DFT results

## Cs2FeBrF6 in I4/mmm, uniaxially strained by -2.4% along [110]
PBEsol+SOC results
maximum atom-resolved spin moment: 4.066 μ_B
largest orbital moment magnitude on any atom: 0.014 μ_B

## Cu2MnHfS4 in I-42m, +2% biaxial strain parallel to (010), zero out-of-plane strain
LC-ωPBE results
maximum atom-resolved spin moment: 4.513 μ_B

## LiGaMn2O6 in R3, spins antiparallel between neighbouring (0001) planes
LMBJ results
maximum atom-resolved spin moment: 2.487 μ_B

## Pr2O2S in P-3m1, +1.5% biaxial strain in the (11-20) plane
HSE results
maximum atom-resolved spin moment: 1.892 μ_B

## NaYV3O8 in P3m1
PBE+U results
maximum atom-resolved spin moment: 1.040 μ_B

## Sc2VNiO6 in P21/c
GGA-PBEsol results
remark: doubtful: two programs disagree under PBEsol
maximum atom-resolved spin moment: 1.299 μ_B

## Sr2MnWO6 in P21/c
r2SCAN+rVV10 results
remark: not the ground state
maximum atom-resolved spin moment: 4.287 μ_B
measured: ordered moment 4.54 μB (for Mn, 2.4 K, neutron powder diffraction)

## RbNdS2 in R-3m
PBEsol+SOC results
maximum atom-resolved spin moment: 2.834 μ_B
largest orbital moment magnitude on any atom: 1.864 μ_B

## C12H20CoN2O12 in C2/m, at 1.5 GPa
vdW-DF-C09 results
maximum atom-resolved spin moment: 2.645 μ_B

## weberite-type Gd3NbO7 in C2221, sheared by +3% between the [010] and [100] axes
HSE results
maximum atom-resolved spin moment: 6.845 μ_B

## IrF4 in Fdd2, at 7.5 GPa
SCAN results
maximum atom-resolved spin moment: 0.696 μ_B

## Sr2NiWO6 in I4/m
LDA+U results
maximum atom-resolved spin moment: 1.781 μ_B
measured: ordered moment 1.9 μB (tetragonal B-site ordered double perovskite, for Ni, 1.5 K, neutron powder diffraction)

## O3-lithium chromite, uniaxially strained by +1.6% along [0001]
GGA-PBEsol results
remark: not the ground state
maximum atom-resolved spin moment: 2.806 μ_B
strain-induced change in total energy: 1.133 meV per atom
applied uniaxial stress (σ > 0 for tension): 3.034 GPa
measured: unstrained LiCrO2 (R-3m): ordered moment 2.68 μB (for Cr, neutron diffraction)

## ZnCrF6 in R-3
r2SCAN-L results
maximum atom-resolved spin moment: 1.853 μ_B

## K2BaIrO4 in I-4m2, +2% biaxial strain in the (001) plane
optB88-vdW results
maximum atom-resolved spin moment: 1.520 μ_B

## Ca2LaRuO6 in P-1
HLE17 results
maximum atom-resolved spin moment: 2.150 μ_B

## CrMn2Br6 in C2/m
B1WC results
maximum atom-resolved spin moment: 4.521 μ_B

## UWB4 in Cmmm
AM05+SOC results
remark: doubtful
maximum atom-resolved spin moment: 0.075 μ_B

## MnV2S2Se2 in C2/m, up-up-down spin configuration
HSE results
maximum atom-resolved spin moment: 4.016 μ_B

## NiAg2Mn2O6 in R3, at 6 GPa
rMS-RPBEl results
maximum atom-resolved spin moment: 2.743 μ_B

## V2Hf2O7 in C2/m
DFT-LDA results
maximum atom-resolved spin moment: 1.887 μ_B

## TiTaO4 in P21212
HSE results
maximum atom-resolved spin moment: 0.860 μ_B

## Rb2MgMnF6 in P4/mmm, (001) in-plane biaxial strain of +1.5%
GGA-PBEsol results
remark: not the ground state
maximum atom-resolved spin moment: 4.103 μ_B
strain-induced change in total energy: 2.413 meV per atom
direction-averaged in-plane stress σ_ip (positive for tension): 1.832 GPa

## C4H8CuN2O4 in P21/c, at 6 GPa
MVS results
maximum atom-resolved spin moment: 0.612 μ_B